Calculated properties

S2Sc3Si in Immm, ε_biax = -0.5% in the (001) plane
functional: r2SCAN meta-GGA
volume: 18.6 Å³/atom

Ag2GeS3 in Cmc21, uniaxial strain ∥ [010]: -2.4%
functional: optB86b-vdW
calculated smallest direct gap: 0.756 eV
expt.: unstrained Ag2GeS3 (Cmc21): smallest direct gap 2.13 eV (powder, UV-vis diffuse reflectance)

SnTe2 in Pa-3, +3% biaxial strain in the (111) plane, other dimensions held
functional: r2SCAN meta-GGA
mean distance to the nearest neighbour: 2.943 Å
shortest distance from Sn to its first shell of neighbours: 3.267 Å
longest distance from Sn to its first shell of neighbours: 3.296 Å

Nb3In in Pm-3n, +1.5% uniaxial strain along [110]
functional: PET-OMat-S (machine-learned potential)
volume: 19.0 Å³/atom
expt.: unstrained Nb3In (Pm-3n): volume 18.64 Å³/atom (diffraction)

CoPd2Sn4 in C2/m
functional: MACE-MPA-0 (machine-learned potential)
lowest optical phonon at the zone centre (negative if imaginary): 51.80 cm⁻¹

Zr3Si2GeN8 in Cm, at 10 GPa
functional: GW (G₀W₀@PBEsol)
calculated smallest direct gap: 1.251 eV

GeNiTi in P-62m, ε_biax = +1.6% in the (10-10) plane
functional: PET-MAD-S 1.6 (machine-learned potential)
volume: 13.9 Å³/atom

GeAt2 in P63mc
functional: rev-vdW-DF2
volume: 38.1 Å³/atom

Ag3As2Rb3 in R-3m, cell parameters taken from K3Ag3As2
functional: r2SCAN meta-GGA
mean distance to the nearest neighbour: 2.897 Å
mean distance from the Rb site to its first shell of neighbours: 3.711 Å

Ge2Ni3Ti in P63/mmc, uniaxial strain ∥ [0001]: -2.4%
functional: DFT-LDA
density of states within about 0.4 eV of the Fermi level: 0.692 states/eV per atom

C14H8S2 in P21/c, P = 8 GPa
functional: optB88-vdW
electron effective mass: 1.17 m_e

HfNi2Si2Ti in Amm2
functional: SevenNet-l3i5 (machine-learned potential)
remark: doubtful: it relaxed to a cell whose proportions differ from the given one's by over 8%
volume: 14.4 Å³/atom

BaCu2Nb2O7 in I4/mmm
functional: DFT-LDA
density of states within about 0.4 eV of the Fermi level: 0.532 states/eV per atom

ZrSnPtS6 in P3m1, +0.5% biaxial strain in the (0001) plane
functional: HSE06+D3
calculated smallest direct gap: 2.042 eV
energy relative to the unstrained cell: 0.586 meV/atom
mean in-plane stress, positive in tension: 0.933 GPa

Sn6H18F2N2Pd in C2/m
functional: rVV10
volume: 15.1 Å³/atom

SrLu2HfO6 in R-3, -1% biaxial strain in the (0001) plane
functional: HSE06 hybrid DFT
calculated smallest direct gap: 5.928 eV
hole mass (harmonic mean over directions): 3.095 m_e
energy relative to the unstrained cell: 3.143 meV/atom
mean in-plane stress, positive in tension: -3.330 GPa